Simulation summary

DFT-LDA predicts that ZnAu₃ [Pm3̄m, #221] (remark: without LO-TO splitting) has a top optical phonon of 159 cm-1. DFT (PBEsol) predicts that NaLiMgSe₂ [P3m1, #156] (remark: without LO-TO splitting) has a top optical phonon of 366 cm-1. hybrid DFT (HSE06) predicts that HgTe [P3₂21, #154] ((112̄0)-plane biaxial strain: +2%) (remark: without LO-TO splitting) has a top optical phonon of 185 cm-1. Experiment gives HgTe (zinc blende, F-43m) a highest zone-centre phonon of 116 cm⁻¹ (film, 1.5 K, resonant Raman scattering). EAM (force field) gives Co4PdPt3 [I4/mmm] (remark: without LO-TO splitting) a top optical phonon of 266 cm-1. MACE-MPA-0 (machine-learned potential) gives Sc₂HfMn [P4/mmm, #123] (remark: without LO-TO splitting) a top optical phonon of 170 cm-1. CHGNet 0.3.0 (machine-learned potential) predicts that TiAu₅ [Cmmm, #65] (remark: without LO-TO splitting) has a top optical phonon of 144 cm-1. DFT (PBEsol) predicts that AuAlS₂ [R3̄m, #166] (remark: without LO-TO splitting) has a top optical phonon of 473 cm-1. HISS predicts that ordered HfIn₀.₅Ga₀.₅ [P4/mmm, #123] (remark: without LO-TO splitting) has a top optical phonon of 209 cm-1. MACE-MPA-0 (machine-learned potential) predicts that ZnInAsSe [R3m, #160] (remark: without LO-TO splitting) has a top optical phonon of 230 cm-1. hybrid DFT (HSE06) predicts that Sc₃AgGa₂ [P4/mmm, #123] (remark: without LO-TO splitting) has a top optical phonon of 224 cm-1. DFT (r2SCAN) gives PbTiTeO₆ [P312, #149] (remark: without LO-TO splitting) a top optical phonon of 687 cm-1. DFT (PBEsol) predicts that ordered Cs₁.₅Rb₀.₅LiP [Pm, #6] (+3% [100] uniaxial strain) (remark: without LO-TO splitting) has a top optical phonon of 499 cm-1. PBEsol+D3(BJ)-ATM gives CdSnF6 [Fm-3m] (on the lattice of CaSnF6) (remark: without LO-TO splitting) a top optical phonon of 606 cm-1. DFT (PBEsol) gives AgCuIn₂Te₄ [I4̄, #82] (external pressure of 4 GPa) (remark: without LO-TO splitting) a top optical phonon of 202 cm-1. DFT (r2SCAN) gives Lu₂MnCo₂ [Immm, #71] (lattice fixed to that of Y₂MnCo₂) (remark: doubtful; without LO-TO splitting) a top optical phonon of 192 cm-1. vdW-DF-cx predicts that HfPd₂O₆ [P3̄1m, #162] (remark: without LO-TO splitting) has a top optical phonon of 727 cm-1. DFT (PBEsol) predicts that MgHg₂WN₄ [I4̄2m, #121] (remark: without LO-TO splitting) has a top optical phonon of 857 cm-1. rVV10 gives 3R-TaSe₂ [R3m, #160] (shear strain of +1.5% between the [11̄00] and [112̄0] directions) (remark: without LO-TO splitting) a top optical phonon of 237 cm-1. HISS gives ZrNi6Al [P4/mmm] (at 16 GPa) (remark: without LO-TO splitting) a top optical phonon of 375 cm-1. DFT (r2SCAN) gives Sc₂GeSe₄ [C2/m, #12] (remark: without LO-TO splitting) a top optical phonon of 277 cm-1. PET-OMat-S (machine-learned potential) predicts that TaRu₅ [Cmmm, #65] (remark: without LO-TO splitting) has a top optical phonon of 222 cm-1. DFT (PBEsol) gives HfIrAgSn [I4̄m2, #119] (remark: without LO-TO splitting) a top optical phonon of 157 cm-1. DFT (r2SCAN) predicts that GaAl₂B₂As₅ [R3m, #160] (remark: without LO-TO splitting) has a top optical phonon of 662 cm-1. rVV10 predicts that 1T-HfSe₂ ((0001)-plane biaxial strain: -3.6%) (remark: without LO-TO splitting) has a top optical phonon of 222 cm-1.